Computed values

LiCuHf2Se5 (Cmcm); HSE06; calculated band gap 1.03 eV
GeBr<sub>2</sub>, two-dimensional crystal; HSE06; calculated band gap 3.15 eV
tetragonal Al (I4/mmm); AM05; calculated band gap 0.00 eV; vs expt.: Al (Fm-3m): band gap = 0 eV (a metal, no gap)
rhombohedral PbSnSeTe (R3m), (11-20) surface, slab thickness = 8.8 Å; PBE; calculated band gap 0.75 eV
SrPtSi (P213), (001) surface, 12.9 Å film; PBEsol; calculated band gap 0.00 eV
cubic Nb<sub>6</sub>AlAu (Pm-3); PBEsol; calculated band gap 0.00 eV
alpha′-Ag<sub>3</sub>In, (111) surface, slab thickness = 7.3 Å; PBE+D3(BJ); calculated band gap 0.00 eV
WMo2 (Cmmm), (010) surface, 6.6 Å film; LDA; calculated band gap 0.00 eV
trigonal AgInS<sub>2</sub> (P3m1), (11-20) surface, slab thickness = 6.1 Å; LDA; calculated band gap 0.75 eV; vs expt.: bulk AgInS2 (I-42d): band gap = 1.86 eV (300 K, polarized electroreflectance)
tetragonal ordered K<sub>0.5</sub>Na<sub>0.5</sub>In<sub>0.5</sub>Al<sub>0.5</sub> (I-4m2); r2SCAN+rVV10; calculated band gap 0.00 eV
orthorhombic GeSi<sub>5</sub> (Imm2); HSE06@PBE; calculated band gap 1.11 eV
orthorhombic ZrTiN (Pmn2<sub>1</sub>), (100) surface, slab thickness = 6.3 Å; PBE; calculated band gap 0.00 eV
rhombohedral AgCrTe<sub>2</sub> (R3m), (11-20) surface, slab thickness = 4.1 Å; r2SCAN; calculated band gap 0.00 eV
wurtzite ZnO (P6<sub>3</sub>mc), (10-10) surface, slab thickness = 11.4 Å; PBE0@PBE; calculated band gap 3.21 eV; vs expt.: bulk ZnO (wurtzite, P63mc): band gap = 3.37 eV (bulk)
TiSnTaS6 (R3); r2SCAN; calculated band gap 0.00 eV
hcp Tc, (0001) surface, slab thickness = 8.8 Å; PBE; calculated band gap 0.00 eV; vs expt.: bulk Tc (P63/mmc): band gap = 0 eV (a metal, no gap)
hexagonal TaW<sub>2</sub>N<sub>3</sub> (P-6m2), (11-20) surface, slab thickness = 8.7 Å; rev-vdW-DF2; calculated band gap 0.00 eV
FeSO4F (C2/c); PBE0 (remark: not the ground state); calculated band gap 4.17 eV
orthorhombic TiVGeSi<sub>3</sub> (C222); r2SCAN; calculated band gap 0.00 eV
monoclinic ordered Ge<sub>0.5</sub>Si<sub>0.5</sub>O<sub>2</sub> (P2<sub>1</sub>); LDA; calculated band gap 4.40 eV
orthorhombic Ag<sub>3</sub>AsS<sub>4</sub> (Pmn2<sub>1</sub>); PBE+D3(BJ); calculated band gap 0.30 eV
monoclinic TiVTe<sub>4</sub> (P2/m); PBE+D3(BJ); calculated band gap 0.00 eV
B2 AgF; PBE; calculated band gap 0.00 eV; vs expt.: AgF (phase not stated): band gap = 2.8 eV (single crystal, indirect)
orthorhombic ordered AlAs<sub>0.5</sub>P<sub>0.5</sub> (Pmc2<sub>1</sub>), (010) surface, slab thickness = 13.6 Å; HSE06@PBE; calculated band gap 2.05 eV
wurtzite AlSb, (11-20) surface, slab thickness = 13.0 Å; HSE06@PBE; calculated band gap 1.60 eV; vs expt.: bulk AlSb (F-43m): band gap = 1.6 eV (300 K)
Si-I, (111) surface, H-terminated 9.4 Å slab; HSE06@PBE; calculated band gap 1.75 eV; vs expt.: bulk Si (diamond structure, Fd-3m): band gap = 1.12 eV
6H-CdI<sub>2</sub> (P-3m1); HSE06+D3(BJ); calculated band gap 3.12 eV; vs expt.: CdI2 (hexagonal): band gap = 3.47 eV
trigonal MoSTe (P-3m1), two-dimensional crystal, N = 3 layers; HSE06; calculated band gap 0.53 eV
tetragonal LaSi<sub>2</sub>NbO<sub>8</sub> (I-4m2), (100) surface, slab thickness = 10.3 Å; HSE06@PBE; calculated band gap 4.40 eV
FePdAs2Se2 (P21), (100) surface, 17.5 Å film; PBE (remark: doubtful); calculated band gap 0.00 eV
Bi, (11-20) slab, t ≈ 12 Å, outermost Bi atoms replaced with In; PBEsol; calculated band gap 0.00 eV
trigonal PtNi<sub>2</sub>Si<sub>6</sub> (P-3m1), (11-20) surface, slab thickness = 3.9 Å; PBEsol; calculated band gap 0.00 eV